Simulation summary

Compound, Space group, Case, Theory, Cell volume per atom [A^3/atom], expt.
BaCa2MgO8SiSn, P3, -, DFT (r2SCAN), 13, -
Ca2O8Si3, C2/m, under biaxial strain of +1% in the (001) plane, DFT (r2SCAN), 11, -
PbTiGeO5, C2/c, at 4 GPa, DFT (r2SCAN), 13, -
carbon dioxide (CO2), P4_2/mnm, -, DFT (LDA), 12, "CO2 (Pa-3): volume = 14.82 Å³/atom (150 K, diffraction)"
Co4Mo2NbTa, P-4m2, -, DFT (r2SCAN), 13, -
NiPd5Si3, I-4m2, -, HSEsol, 14, -
Al6Co2PtRh2Ru, Pmm2, -, r²SCAN+rVV10, 13, -
Sc2SiTe5Y3, C2/m, under biaxial strain of +1.6% in the (010) plane, hybrid DFT (HSE06), 30, -